Simulation summary

r2SCAN gives the (010) surface of Mg13Mn (space group C2/m) (8.7 Å film) (remark: not the ground state) a magnetic moment per atom of 0.28 μ_B/atom.
HSE06 predicts that the (001) surface of FeRh2Al8 (space group Immm) (16.0 Å film) (remark: not the ground state) has a magnetic moment per atom of 0.12 μ_B/atom.
r2SCAN predicts that a (11-20)-oriented surface of rhombohedral Al5 Co1 Cu1 (space group R3m, no. 160) (slab thickness = 5.6 Å) has a magnetic moment per atom of 0.20 μ_B/atom.
HSE12s gives a (110)-oriented surface of L21 ZrCo2Al (slab thickness = 10.6 Å) a magnetic moment per atom of 0.63 μ_B/atom.
HSEsol gives orthorhombic Cr1 F8 Mn2 Sr1 (space group Cmmm, no. 65) (remark: not the ground state) a magnetic moment per atom of 1.17 μ_B/atom.
r2SCAN gives the (100) surface of UAsS (space group P4/nmm) (5.7 Å film) a magnetic moment per atom of 0.78 μ_B/atom.
r2SCAN+SOC gives orthorhombic Ba1 Er2 Ni1 O5 (space group Immm, no. 71) a magnetic moment per atom of 0.88 μ_B/atom.
HSE06 gives orthorhombic Co5 Ga6 Ni1 (space group Cmmm, no. 65) a magnetic moment per atom of 0.43 μ_B/atom.
HSE03 gives a sheet of Cu2MoBr6 (space group R-3) (1 layer) a magnetic moment per atom of 0.22 μ_B/atom.
LDA gives a (110)-oriented surface of tetragonal Mn2 V1 Zn1 (space group P4/mmm, no. 123) (slab thickness = 6.2 Å) (remark: doubtful) a magnetic moment per atom of 0.93 μ_B/atom.
vdW-DF-cx predicts that a (110) surface slab of barium vanadium sulfide (~11 Å thick, outermost S replaced by Te) has a magnetic moment per atom of 0.09 μ_B/atom.
r2SCAN predicts that a (010) surface slab of Ba1 Fe1 O5 Sr2 (around 12 Å in thickness, indices relative to the ordered structure's axes) has a magnetic moment per atom of 0.44 μ_B/atom.
PBEsol predicts that tetragonal Ni2 Pu2 Sn1 (space group P4/mbm, no. 127) (remark: not the ground state) has a magnetic moment per atom of 2.02 μ_B/atom.
r2SCAN predicts that a (010)-oriented surface of double perovskite Sc2MnNiO6 (slab thickness = 8.0 Å) (remark: not the ground state) has a magnetic moment per atom of 0.50 μ_B/atom.
HSE06+D3(BJ) predicts that trigonal Co1 Mn2 O6 (space group P-31m, no. 162) (remark: doubtful) has a magnetic moment per atom of 0.56 μ_B/atom.
CAM-B3LYP predicts that tetragonal Mg1 Mn1 Te2 (space group P-4m2, no. 115) (remark: not the ground state) has a magnetic moment per atom of 1.25 μ_B/atom.
HSE12s gives a (100)-oriented surface of tetragonal Gd1 K1 Te4 (space group P4/nbm, no. 125) (slab thickness = 13.5 Å) a magnetic moment per atom of 1.17 μ_B/atom.
N12 gives a (100)-oriented surface of orthorhombic Fe1 Li1 N1 (space group Pmn21, no. 31) (slab thickness = 7.1 Å) a magnetic moment per atom of 0.19 μ_B/atom.
LDA gives orthorhombic Co3 In2 Ni3 (space group Fmmm, no. 69) a magnetic moment per atom of 0.58 μ_B/atom.
LDA+U gives tetragonal As2 Cu1 Dy1 (space group P4/nmm, no. 129) a magnetic moment per atom of 1.25 μ_B/atom.
r2SCAN predicts that a (100)-oriented surface of monoclinic Fe6 Ni2 Pt1 (space group C2/m, no. 12) (slab thickness = 10.5 Å) has a magnetic moment per atom of 2.16 μ_B/atom.
r2SCAN gives tetragonal Al1 Co2 Cu2 (space group I4/mmm, no. 139) (remark: doubtful: it relaxed to a cell whose proportions differ from the given one's by over 8%) a magnetic moment per atom of 0.61 μ_B/atom.
LDA+U gives orthorhombic Cl4 Cs2 Cu1 I2 Mn1 (space group Fmmm, no. 69) a magnetic moment per atom of 0.40 μ_B/atom.
r2SCAN+rVV10 predicts that a (11-20)-oriented surface of hexagonal Ag1 Al1 Co2 (space group P-6m2, no. 187) (slab thickness = 8.0 Å) has a magnetic moment per atom of 0.84 μ_B/atom.
PBEsol predicts that the (11-20) surface of Pt2PdNi4 (space group R3m) (5.3 Å film) has a magnetic moment per atom of 0.58 μ_B/atom.
LDA predicts that the (100) surface of NpAs2 (space group P4/nmm) (5.9 Å film) has a magnetic moment per atom of 0.75 μ_B/atom.
PBEsol predicts that inverse Heusler Fe2CoGe has a magnetic moment per atom of 1.25 μ_B/atom. As measured, Fe2CoGe (F-43m) has a saturation moment per atom of 1.35 μB (polycrystal, 5 K, SQUID magnetometry at 5 T).
r2SCAN gives orthorhombic Ga1 In1 Mo2 O8 (space group Imm2, no. 44) a magnetic moment per atom of 0.17 μ_B/atom.
r2SCAN predicts that a (001) surface slab of Fe1 Ni2 (film thickness ~9 Å) has a magnetic moment per atom of 1.50 μ_B/atom.
PBEsol gives a (100)-oriented surface of tetragonal Cr1 Fe3 Ir4 (space group I4/mmm, no. 139) (slab thickness = 3.7 Å) (remark: doubtful) a magnetic moment per atom of 0.94 μ_B/atom.
TASK gives a (110) film of Cs2LiFeCl6 (about 14 Å thick, with I for the outermost Cl) a magnetic moment per atom of 0.47 μ_B/atom.
PBEsol gives a (100)-oriented surface of ThCr2Si2-type GdIr2Si2 (slab thickness = 6.1 Å) (remark: not the ground state) a magnetic moment per atom of 1.42 μ_B/atom.